Computed values

Calculations on platinum-site tungsten (W_Pt) in delafossite PtCoO2 (1 in 7) with DFT (PBEsol) (remark: doubtful: differences from other cells or methods may come from unequal k-meshes, smearings or other settings) yield a largest spin moment on one atom of 0.275 μB.
With DFT (PBEsol), we obtain for the gadolinium orthoniobate(010) surface in C2/c (5.5 Å film) a largest spin moment on one atom of 6.830 μB.
With HSE06 hybrid DFT, we obtain for NaMn3O6 in C2/m a largest spin moment on one atom of 3.005 μB.
Calculations on the PbFCl-type gadolinium oxide chloride(100) surface (3.9 Å film) with r2SCAN meta-GGA yield a largest spin moment on one atom of 6.894 μB.
With DFT (PBEsol), we obtain for hafnium-site niobium (Nb_Hf) in Hf1 Mg1 O6 Sc2 in R3 (1 in 4) (remark: doubtful: two programs disagree under PBEsol) a largest spin moment on one atom of 0.520 μB.
With HSE12, we obtain for chromium thiochloride in Pmmn a largest spin moment on one atom of 2.958 μB.
Calculations on I1 Mg4 S4 Te11 Zn12 in Cm with PBEsol+D3 (remark: doubtful) yield a largest spin moment on one atom of 0.056 μB.
Calculations on Ca2CoTeO6 in P21/c with HSE06 hybrid DFT yield a largest spin moment on one atom of 2.708 μB. As measured, it has an ordered moment of 2.37 μB (for Co, at 2.2 K, by neutron diffraction, on a powder).
Calculations on Te substituting for Ga in wurtzite GaP in P63mc (1 in 18) with DD-PBE0 yield a largest spin moment on one atom of 0.188 μB.
With r²SCAN+D3(BJ)-ATM, we obtain for a neutral gallium-site vacancy (V_Ga) in Ga4 W1 in Im-3m (40-atom cell) a largest spin moment on one atom of 0.103 μB.
Calculations on Cu2NiGeS4 in Fmm2 with WC (remark: doubtful) yield a largest spin moment on one atom of 0.176 μB.
Calculations on a neutral oxygen-site vacancy (v_O) in a sheet of vanadium trifluoride oxide (40-atom cell) with DFT (PBEsol) (remark: doubtful: two programs disagree under PBEsol) yield a largest spin moment on one atom of 1.139 μB.
Calculations on the (0001) surface of MgCoO3 in R-3 (4.5 Å film) with r2SCAN meta-GGA yield a largest spin moment on one atom of 0.747 μB.
Calculations on the Cl5 Ni1 Rb2(100) surface in I4mm (10.5 Å film) with DFT (PBEsol) yield a largest spin moment on one atom of 0.665 μB.
Calculations on the (101) surface of Rb2VF2Br4 in I4/mmm (11.6 Å film) with HSE03 yield a largest spin moment on one atom of 1.007 μB.
Calculations on LiFeSn2O6 in C2/c with r²SCAN+rVV10 (remark: not the ground state) yield a largest spin moment on one atom of 4.031 μB.
Calculations on MnBe3Se4 in P-43m with HSE03 (remark: not the ground state) yield a largest spin moment on one atom of 4.426 μB.
With DFT-LDA, we obtain for the N1 Np2 Sb1(11-20) surface in R-3m (6.7 Å film) (remark: doubtful: the result may have an error that comes from the set-up or the analysis) a largest spin moment on one atom of 2.944 μB.
Calculations on potassium hexafluoroiridate(V) in R-3m with DFT-LDA yield a largest spin moment on one atom of 1.147 μB.
With PBEsol+SOC, we obtain for the (110) surface of TiMnIrSn in F-43m (4.4 Å film) (remark: doubtful) a largest spin moment on one atom of 3.344 μB and a largest orbital moment on one atom, in size of 0.050 μB.
With r2SCAN meta-GGA, we obtain for Al1 S10 Te6 Zn15 in P1 (remark: doubtful) a largest spin moment on one atom of 0.018 μB.
Calculations on palladium-site silver (Ag_Pd) (4-fold site) in Al2 Ce1 Pd2 in Cmme (1 in 12) with DFT (PBEsol) yield a largest spin moment on one atom of 0.447 μB, a density of states within about 0.4 eV of the Fermi level of 2.075 states/eV per atom and a spin polarisation near the Fermi level of 38.03 %.
With EV93, we obtain for CrVO4-type PVO4 (remark: not the ground state) a largest spin moment on one atom of 1.904 μB. In experiments on PVO4 (Cmcm), the ordered moment is 0.8 μB (for V, at 2 K, by neutron diffraction, on a powder).
Calculations on the Cr1 Sb1 Se1(001) surface in P213 (6.3 Å film) with HSE06 hybrid DFT yield a largest spin moment on one atom of 3.421 μB.
With DFT-LDA, we obtain for oxygen-site nitrogen (N_O) (site 1 of 2) in Ba2 O3 Sr1 in Fddd (1 in 12) (remark: doubtful: differences from other cells or methods may come from unequal k-meshes, smearings or other settings) a largest spin moment on one atom of 0.529 μB.
Calculations on rhombohedral BiFeO3 in R3c with rev-vdW-DF2 yield a largest spin moment on one atom of 3.618 μB. Measurements on BiFeO3 (R3c) find an ordered moment of 3.8 μB (for Fe, approximate).
Calculations on the (100) surface of Y2MnAsO8 in I-4m2 (7.1 Å film) with DFT (PBEsol) yield a largest spin moment on one atom of 1.415 μB.
With HSE06 hybrid DFT, we obtain for Ba1 La1 Ni1 O6 Ru1 in I-4 a largest spin moment on one atom of 1.846 μB.
With HSEsol, we obtain for Te6 Ti3 V1 in R-3 (remark: doubtful) a largest spin moment on one atom of 2.505 μB.
Calculations on Mg2TiIn3S8 in R-3m with vdW-DF2 yield a largest spin moment on one atom of 0.785 μB.
With BEEF-vdW, we obtain for Co3 Cr1 Mg2 S8 in R-3m (remark: not the ground state) a largest spin moment on one atom of 2.816 μB.
With r2SCAN meta-GGA, we obtain for LiSc2RuO6 in P21/c (remark: not the ground state) a largest spin moment on one atom of 1.754 μB.